MS-PBEl predicts that WC-type NbN (P-6m2) has a density of states within about 0.4 eV of the Fermi level of 0.139 states/eV per atom. HSE06 gives the (010) facet of Cd$_{3}$S$_{2}$Te (Imm2, no. 44) (t$_{film}$ = 19.3 Å) an ionization potential of 5.71 eV. PET-OMAD-S (machine-learned potential) gives Nb3TaC3 (Cmcm) an elastic Debye temperature of 521.1 K. PBEsol predicts that the (110) facet of AuCu$_{2}$Zn (Pmm2, no. 25) (t$_{film}$ = 8.7 Å) has a work function of 4.97 eV. PBEsol predicts that a neutral missing Ga atom (v$_{Ga}$) (site 2 of 3) in Al$_{2}$As$_{6}$Ga$_{3}$In (Pm, no. 6) (48-atom cell, chemical potentials of the pure elements) (remark: doubtful) has a formation energy of 3.30 eV. r2SCAN gives Mg incorporated on the Ag sublattice (Mg$_{Ag}$) in Ag$_{2}$Ca$_{5}$Cd (Fmmm, no. 69) (1-in-8 replacement) a lattice constant a of 11.48 Å, a lattice constant b of 11.50 Å, a lattice constant c of 14.97 Å, a mean distance from the doped site to its 9 nearest neighbours of 3.253 Å and a change in volume per atom of 1.522 %. r2SCAN+rVV10 predicts that Sn incorporated on the Co sublattice (Sn$_{Co}$) in Co$_{8}$RhS$_{8}$ (I4/mmm, no. 139) (1-in-16 replacement) has a density of states within about 0.4 eV of the Fermi level of 0.518 states/eV per atom. rMS-RPBEl gives Mo$_{6}$TaTi$_{2}$ (C2/m, no. 12) (remark: doubtful: it includes the strain energy of another functional's geometry) a formation energy of -0.07 eV per atom. MACE-MPA-0 (machine-learned potential) gives CaMgP (I4/mmm) a formation energy of -0.81 eV per atom. r2SCAN gives the (10-10) facet of Au$_{4}$Mg$_{3}$Y$_{2}$ (P-3m1, no. 164) (t$_{film}$ = 8.2 Å) (remark: doubtful: the cells may differ in a second way, such as a distortion that only some of them made, so their differences needn't come from the stated change) a mean distance to the nearest neighbour of 2.793 Å, a distance between the film's outermost nuclei of 6.172 Å and a shortest distance between two atoms of 2.721 Å. PBEsol predicts that La incorporated on the Ba sublattice (La$_{Ba}$) in AuBa$_{2}$ (I4/mmm, no. 139) (1-in-18 replacement) has a density of states within about 0.4 eV of the Fermi level of 0.896 states/eV per atom. LC-ωPBE gives Se incorporated on the O sublattice (Se$_{O}$) in β-BeO (1-in-16 replacement) a theoretical widest gap near the Fermi level of 12.11 eV and a theoretical gap between filled and empty levels of 12.11 eV. Experiment gives undoped BeO (wurtzite, P63mc) a band gap of 10.6 eV.